* GaAlN2 (space group P3m1), +2% uniaxial strain along [1-100]: GW (G0W0@PBE) computed lowest direct band-gap energy E_dir 3.774 eV
* B3 aluminium phosphide, at 3 gigapascals: GW (G0W0@PBE) computed lowest direct band-gap energy E_dir 4.491 eV [observed: AlP (F-43m) at ambient pressure: smallest direct gap 3.62 eV (experimental value from Madelung's handbook)]
* La2MgO4 (space group I4/mmm), +1.6% biaxial strain parallel to (001): HSE06@PBE computed lowest direct band-gap energy E_dir 4.490 eV
* AlGaO3 (space group R-3c): HSEsol computed lowest direct band-gap energy E_dir 4.731 eV [observed: AlGaO3 (alloy, R-3c): band gap 6.45 eV (film, XPS energy-loss onset)]
* AlGa6InN8 (space group P-42m), -0.5% biaxial strain parallel to (001): HSE06@PBE computed lowest direct band-gap energy E_dir 2.789 eV
* Bi4O4TeSe (space group Cmmm), +2% uniaxial strain along [010]: PW91 computed lowest direct band-gap energy E_dir 0.827 eV
* AlInO3 (space group R-3c), with the lattice vectors of YAlO3: HSE computed lowest direct band-gap energy E_dir 3.502 eV
* S3SnSr (space group R3m), at 1 gigapascals: GGA-PBE computed lowest direct band-gap energy E_dir 0.578 eV
* cubic hafnium dioxide: HSE computed lowest direct band-gap energy E_dir 5.485 eV [observed: HfO2 (phase not stated): smallest direct gap 5.9 eV]
* Lu2O2Se (lutetium oxyselenide) (space group P-3m1): WC computed lowest direct band-gap energy E_dir 2.052 eV
* S5SeSn3 (space group Cm), +1.5% shear deformation between [100] and [010]: PBE+D3(BJ) (remark: doubtful: the k-points may have missed a band edge, or a crossing of bands) computed lowest direct band-gap energy E_dir 1.151 eV
* SeTe3W2 (space group P3m1), [1-100] axis strained uniaxially by -4.5%: HSE06@PBE computed lowest direct band-gap energy E_dir 1.500 eV